DFT results

Task: estimate the MACE-MPA-0 (machine-learned potential) result for rhombohedral Al2 Cs2 O3 S1 (R3̄m) ((0001) biaxial strain, ε = +1.5%).
Answer: ΔE vs. the undeformed cell 5.052 meV per atom and half-trace of the in-plane stress tensor (compression negative) 2.538 GPa

Q: What does PBEsol give for orthorhombic Hf1 Re1 S2 Te2 (Imm2) ((001) biaxial strain, ε = +2%)?
A: The theoretical energy band gap is 0.0 eV.

Q: What does mBJ give for Ag3VO4 (P-1)?
A: The theoretical direct gap E_g,dir is 2.036 eV.

Task: estimate the PBEsol result for SrCaTiFeO6 (F-43m).
Answer: total magnetic moment per atom 0.2 μ_B/atom

Q: What does PBE give for LaCo2B2 (I4/mmm)?
A: The a-axis length is 3.597 Å, the cell length c is 10.25 Å, the density is 6.970 g/cm3 and the mean nearest-neighbour distance is 2.205 Å.
Measurements on LaCo2B2 (I4/mmm) find a = 3.616, c = 10.215 Å (powder, X-ray diffraction).

Task: estimate the MACE-MPA-0 (machine-learned potential) result for orthorhombic Br1 Nd1 O1 (Cmme) (-0.75% [100] uniaxial strain).
Answer: ΔE vs. the undeformed cell 0.380 meV per atom and uniaxial stress (tension positive) -0.772 GPa

Q: What does MACE-MPA-0 (machine-learned potential) give for cubic Laves phase LaNi₂ ((111) biaxial strain, ε = +0.5%)?
A: The lowest zone-center optical phonon frequency (negative if imaginary) is 89.12 1/cm.

Task: estimate the PBE result for monoclinic NaOH (P21/m) (remark: without LO-TO splitting).
Answer: ω_max(Γ) 3714 1/cm

Q: What does PBEsol give for δ-MoN (P6₃mc)?
A: The average volume per atom is 10 Å3/atom.
In experiments on it, the volume is 10.01 Å³/atom (diffraction).

Task: estimate the PBE+rVV10L result for orthorhombic Ag1 Nb1 (Cmmm).
Answer: average DOS within approximately ±0.2 eV of the Fermi level 0.778 states/eV per atom and average electron speed at the Fermi level 5.266 10⁵ m/s

Q: What does r²SCAN+D3(BJ) give for w-AlN ((0001) biaxial strain, ε = +1.5%)?
A: The ε_s is 8.
Experimentally, unstrained AlN (hexagonal, P63mc) has a static permittivity of 8.5.

Q: What does PBE give for Cu3Au-type PtNi₃?
A: The degree of spin polarisation around E_F is -70.59 %, the maximum local spin moment is 0.729 Bohr magnetons, the directionally averaged bare plasma frequency is 6.428 eV and the direction-averaged resistivity scaling figure of merit (ρ_0λ) is 4.950 10⁻¹⁶ Ω m².

Task: estimate the PBE result for monoclinic Hf1 Nb2 O8 W1 (C2/m).
Answer: average volume per atom 12 Å3/atom

Q: What does PET-MAD-S 1.6 (machine-learned potential) give for hexagonal Mo3 N4 Nb1 (P6̄m2)?
A: The bulk modulus is 264 GPa.

Task: estimate the WC result for cubic Li1 Na3 O2 (Pn3̄m) (remark: doubtful).
Answer: hole eff. mass (directional harmonic avg.) 4.046 m0

Q: What does PBE give for monoclinic O8 Si3 Sn1 (C2/m)?
A: The ΔE_f is -2.3 eV atom⁻¹.

Q: What does r2SCAN give for TiO2 (Pca21) (at 6 GPa)?
A: The enthalpy difference with respect to the cubic fluorite structure is -238.7 meV per atom.

Q: What does HSE06@PBE give for Ge5SiN8 (Pm)?
A: The theoretical direct gap E_g,dir is 3.841 eV.

Q: What does PBEsol give for HfO2 (Pca21) (+2.4% biaxial strain in the (010) plane, other dimensions held)?
A: The hole eff. mass (directional harmonic avg.) is 2.092 m0, the ΔE vs. the undeformed cell is 18.10 meV per atom and the half-trace of the in-plane stress tensor (compression negative) is 10.50 GPa.

Q: What does RPBE give for trigonal Al1 B1 Ga1 N3 (P3m1)?
A: The theoretical direct gap E_g,dir is 3.267 eV.

Q: What does LDA give for orthorhombic Al1 Li4 O6 Ta1 (Amm2)?
A: The theoretical direct gap E_g,dir is 3.551 eV.

Q: What does PBE give for LaYSc2O6 (P-3m1) (+5.4% shear strain between [11-20] and [0001])?
A: The theoretical direct gap E_g,dir is 3.273 eV.

Q: What does PBEsol give for tetragonal Al1 As3 Ga2 (I4̄m2)?
A: The density is 4.705 g/cm3 and the mean nearest-neighbour distance is 2.461 Å.

Q: What does HSE06 give for monoclinic Al1 As6 Ga3 In2 (Cm) ((001) biaxial strain, ε = +0.5%)?
A: The theoretical energy band gap is 1.0 eV.